First-principles data

At the PET-OMAD-S (machine-learned potential) level, trigonal ZnHg2Be3S6 (space group P3m1, #156) shows a bulk modulus K of 73 GPa.
At the PET-OMat-S+D3(BJ) (machine-learned potential) level, rhombohedral Cd3Mg2S3Te2 (space group R3m, #160) shows a bulk modulus K of 48 GPa.
According to GGA-PBEsol, tetragonal HfNbCN (space group I-4m2, #119) has a heat of formation of -1.21 eV/atom.
As measured, AlSb (F-43m) has a highest zone-centre phonon of 319 cm⁻¹ (infrared reststrahlen reflectivity). At the r2SCAN meta-GGA level, tetragonal AlSb (space group P42/mnm, #136) (remark: without LO-TO splitting) shows a maximum zone-center phonon frequency (no LO-TO splitting) of 330 1/cm.
At the DFT-LDA level, La2Ti2O7 (space group C2/m) (remark: doubtful) shows an electron effective mass of 2.16 m₀.
At the HSE06 hybrid DFT level, K2NaLiZn2O4 (space group Cm) (on the lattice of Rb2NaLiZn2O4) shows a calculated energy band gap of 3.05 eV.
According to rSCAN, MnAu2Ga (space group Fm-3m) has a magnetic moment of 1.07 μB/atom.
At the GFN1-xTB (tight binding) level, rhombohedral SnPb4Se2Te3 (space group R3m, #160) shows a volume per atom of 27.5 Å³ per atom.
At the GGA-PBEsol level, Ba4CuAg7 (space group Fmm2) shows a heat of formation of -0.20 eV/atom.
At the HSE06 hybrid DFT level, orthorhombic Rh5W3 (space group Amm2, #38) shows a calculated energy band gap of 0.00 eV.
According to GGA-PBEsol, NbIr3 (space group Pm-3m) (+1% uniaxial strain along [111]) has a calculated energy band gap of 0.00 eV.
According to GGA-PBEsol, monoclinic In3P2As (space group Cm, #8) has a bulk modulus K of 63 GPa.